Simulation summary

In$_2$BP$_3$ in P3m1, trigonal by PBEsol -> average volume per atom 21 Å^3/atom
carbon (C) in R-3m, rhombohedral, initial symmetry R-3m, configuration 1 by GFN1-xTB (tight binding) -> average volume per atom 9 Å^3/atom; vs measured: C (Fd-3m): volume = 5.67 Å³/atom (303 K, diffraction)
Fe$_2$Co$_4$InAl in R-3m, rhombohedral, (0001) plane strained biaxially by +2.4% by SevenNet-l3i5 (machine-learned potential) -> average volume per atom 13 Å^3/atom
BaHfO$_2$S in P4/mmm, tetragonal, P = 3 GPa by SevenNet-l3i5 (machine-learned potential) -> average volume per atom 18 Å^3/atom
Hf$_7$V in P-6m2, hexagonal, (0001) plane strained biaxially by -2% by PET-OMAD-S (machine-learned potential) -> average volume per atom 20 Å^3/atom
B4NP3 in Pmm2 by PBEsol -> average volume per atom 10 Å^3/atom
SnSiWO$_6$ in R3, rhombohedral, uniaxial strain ∥ [0001]: +0.5% by PET-OMat-S (machine-learned potential) -> average volume per atom 13 Å^3/atom
NbVN2 in Pmm2, -1% uniaxial strain along [100] by PBEsol -> average volume per atom 10 Å^3/atom
In$_8$P$_7$As in Fmm2, orthorhombic by PET-OMat-S (machine-learned potential) -> average volume per atom 27 Å^3/atom
MnVS$_3$ in C2/m, monoclinic by rev-vdW-DF2 -> average volume per atom 19 Å^3/atom
SnCdO2 in Cm, Cm order with 33% unlike pairs by PBE -> average volume per atom 20 Å^3/atom
Pd3Co3Si2 in Pmmm by BLYP -> average volume per atom 14 Å^3/atom
CdZnO$_2$ in Pmc2$_1$, orthorhombic, uniaxial strain ∥ [100]: +1% by PBE -> average volume per atom 15 Å^3/atom
SnHf$_3$O$_8$ in C2/m, monoclinic by PBE -> average volume per atom 13 Å^3/atom
Hf$_4$C$_3$N in Cmmm, orthorhombic, uniaxial strain ∥ [100]: +3% by PBEsol -> average volume per atom 12 Å^3/atom
SnSi5 in C2/m by GFN1-xTB (tight binding) -> average volume per atom 23 Å^3/atom
SiGe in P3m1, trigonal by Tersoff (force field) -> average volume per atom 21 Å^3/atom
KNaBiNbO6 in Pmmm by PBEsol -> average volume per atom 14 Å^3/atom
Nb2AsP in Cm, -1% uniaxial strain along [001] by PBEsol -> average volume per atom 16 Å^3/atom
Ta$_2$W$_2$Se$_5$Te$_3$ in P3m1, trigonal by rev-vdW-DF2 -> average volume per atom 23 Å^3/atom
CSi$_2$O$_6$ in C2, monoclinic by PBEsol -> average volume per atom 10 Å^3/atom
ZnSnO$_2$ in P4mm, tetragonal, P = 2 GPa by LDA -> average volume per atom 15 Å^3/atom
Er$_2$Mn$_2$Ge$_3$ in Cmcm, orthorhombic by PBE -> average volume per atom 18 Å^3/atom
chalcopyrite-type zinc tin antimonide, P = 1 GPa by PBEsol -> average volume per atom 30 Å^3/atom